Calculated properties

HSE06+D3 gives cubic Xe (xenon) [Im-3m] a mean atomic volume of 72.5 Å³ per atom.
EV93 predicts that trigonal Pb2SrBa3O6 [P-3m1] has a computed energy gap of 2.76 eV.
DFT (r2SCAN) predicts that tetragonal MoCaO3 [I4/mcm] (in the unit cell of SrMoO3) has a reflectivity at 589 nm of 68.31 %, a refractive index at 589 nm of 0.235, an imaginary part of the refractive index at 589 nm of 1.200, a refractive index at 193 nm of 2.216 and an imaginary part of the refractive index at 193 nm of 0.471.
DFT (r2SCAN) predicts that ZrTi2MoN4 [R3m] (-1% biaxial strain in the (0001) plane) has a cell parameter a of 3.044 Å, a c-axis length of 30.46 Å, a calculated density of 6.908 g/cm^3, a mean NN distance of 2.143 Å, a minimum distance from Zr to its nearest neighbors of 2.234 Å and a largest Zr–ligand distance in the first coordination shell of 2.240 Å.
MS-PBEl gives cubic ZnIr2Mn [Fm-3m] (remark: not the ground state) a computed energy gap of 0.00 eV.
DFT (PBEsol) gives tetragonal BiCoRh2 [I4/mmm] a MAE density (easy axis if positive) of 1.804 MJ/m³, an orbital moment m_orb of the most strongly magnetic element of 0.157 μ_B, a ν_H of 0.338, an isotropic aggregate V_P of 4.629 km/s, a speed of sound (shear waves, polycrystal) of 2.289 km/s and a θ_D^el of 309.8 K.
r²SCANh gives orthorhombic Ga2Te5 (digallium pentatelluride) [Cmc2_1] a computed direct band gap of 1.458 eV. When Ga2Te5 (I4/m) is measured, the smallest direct gap is 1.36 eV (film, optical absorption corrected for scattering).
DFT (LDA) predicts that orthorhombic GeSc2S2Te2 [Pmm2] (remark: doubtful: it includes the strain energy of another functional's geometry) has a formation energy of -1.11 eV/atom.
hybrid DFT (HSE06) predicts that hexagonal Al4SiC4 [P6_3mc] (uniaxial [0001] strain of -2%) has a computed energy gap of 1.96 eV. In the lab, unstrained Al4SiC4 (hexagonal wurtzite-type Al4SiC4, P63mc) shows a band gap of 2.5 eV (phase modulated spectroscopic ellipsometry).
PBEsol+DMFT predicts that tetragonal Al5IrFe4 [P4/mmm] (+1.6% (001) biaxial strain, out-of-plane dimension fixed) has a maximum long-time d-shell magnetic moment in the paramagnetic phase of 0.676 μ_B, an instantaneous d-shell moment (maximum over sites) of 1.764 μ_B and a quasiparticle mass enhancement 1/Z of 1.728.
r²SCAN+D4 gives trigonal Ga2BNAs2 [P3m1] a computed energy gap of 0.00 eV.
hybrid DFT (HSE06) gives tetragonal Cu4Sc3 [I4/mmm] (ε_biax = -0.8% in the (001) plane) a DOS within ~0.2 eV of E_F of 0.389 states/eV per atom, a spin polarization around the Fermi energy of 21.31 %, a highest spin moment of any atom of 0.342 μ_B, an elastic strain energy of 0.791 meV per atom and a mean in-plane stress σ_∥ (positive = tensile) of -1.034 GPa.
DFT (r2SCAN) predicts that tetragonal AlTaK2O6 [I4/mmm] has a DOS within ~0.4 eV of E_F of 0.669 states/eV per atom.
SevenNet-0 (machine-learned potential) predicts that orthorhombic Bi2FeCoO8 [Cmmm] (under an applied pressure of 3 GPa) has a mean atomic volume of 12.3 Å³ per atom.
PET-MAD-S 1.6 (machine-learned potential) gives rhombohedral Bi2Au3La3AsH3 [R3] a mean atomic volume of 21.2 Å³ per atom.
hybrid DFT (HSE06) predicts that BaAu2P4 [Fddd] (at 4 GPa) has a computed direct band gap of 1.195 eV.